Simulation summary

| crystal | symmetry | case | method | remark | calculated band gap [eV] | expt. |
|---|---|---|---|---|---|---|
| rhombohedral GaB3As4 | R3m | at a pressure of 10 GPa | HSE12 | doubtful | 0.3 | - |
| triclinic ZnYGaSe2STe | P1 | - | PBEsol+U | - | 1.3 | - |
| PdAg | Pmmn | - | LDA | - | 0.0 | - |
| trigonal magnesium mercury zinc selenide (MgHgZnSe3) | P3m1 | biaxially strained by -3% in the (11-20) plane, cell otherwise fixed | PBEsol | - | 0.3 | - |
| orthorhombic hafnium chromium nitride (Hf2CrN3) | Immm | biaxially strained by +1.5% in the (001) plane, cell otherwise fixed | HSE06 | - | 0.0 | - |
| monoclinic indium copper sulfide (InCu3S2) | C2/m | - | HSE06 | - | 1.1 | - |
| Ba2LuPO6 | Fm-3m | on the lattice of Ba2LuSbO6 | r2SCAN0 | - | 5.6 | - |
| AgTl3P2Se2 | P-4m2 | - | vdW-DF3-opt1 | - | 0.0 | - |
| Ra2LuBiO6 | Fm-3m | - | LDA | - | 1.6 | - |
| trigonal In5AlSb3As3 | P3m1 | - | r2SCANh | - | 0.2 | - |
| Rb2Sn2PSb | P3m1 | - | HSE06 | - | 0.6 | - |
| In5As2PSO2 | Pmm2 | - | r²SCAN | - | 0.0 | - |
| BeZnGe2As4 | I-4 | - | LDA | - | 0.5 | - |
| α-lithium oxide | - | +0.8% biaxial strain parallel to (110) | HSE06 | - | 6.6 | unstrained Li2O (Fm-3m): band gap 8.0 eV |
| orthorhombic In2Al2NP3 | Pmm2 | - | vdW-DF-cx | - | 0.2 | - |
| monoclinic niobium cadmium bromide (NbCdBr4) | C2/m | - | HSE06+D3(BJ) | - | 0.0 | - |
| tetragonal ordered BeS0.5Se0.5 | P-4m2 | at a pressure of 2 GPa | HSE06 | - | 3.3 | - |
| zinc-blende GaAs | F-43m | - | PBEsol | - | 0.4 | band gap 1.42 eV (sphalerite, 298 K) |
| orthorhombic hafnium titanium gallium antimonide (HfTiGa2Sb2) | Imma | - | OFR2 | - | 0.0 | - |
| tetragonal AlBF4 | I-42m | same cell size and shape as GaBF4 | HSE06 | - | 4.8 | - |
| Fe2Rh6AlGa3 | I4mm | - | HSE06 | - | 0.0 | - |
| InAuSb2 | P-4m2 | - | HSE06 | - | 0.0 | - |
| tetragonal Pd3Cu intermetallic | I4/mmm | - | PBEsol | - | 0.0 | - |
| hexagonal Ta6GeSi2 | P-62m | - | TM | - | 0.0 | - |
| tetragonal Rb2AsBr5 | I4mm | - | HISS | - | 3.7 | - |
| InB3N4 | Cm | -0.5% biaxial strain in the (001) plane | r²SCAN | - | 0.9 | - |
| rhombohedral yttrium indium gallium nitride (Y2In2GaN5) | R-3m | -1.5% biaxial strain parallel to (10-10) | HSE06 | - | 2.4 | - |
| hexagonal Au3Pd intermetallic | P6_3/mmc | same cell size and shape as Au3Cu | PBEsol+SOC | - | 0.0 | - |
| SnGe2SiS8 | P-4 | - | PBEsol | - | 2.3 | - |
| trigonal LaPbSbO6 | P312 | at a pressure of 20 GPa | GW (G0W0@HSE06) | - | 4.9 | - |
| rhombohedral Ba2La4SO7 | R3m | - | DD-RSH-CAM | - | 5.7 | - |
| tetragonal Nb2Pt intermetallic | I4/mcm | -0.8% biaxial strain parallel to (001) | HISS+SOC | - | 0.0 | unstrained Nb2Pt (P42/mnm): band gap 0 eV (a metal, no gap) |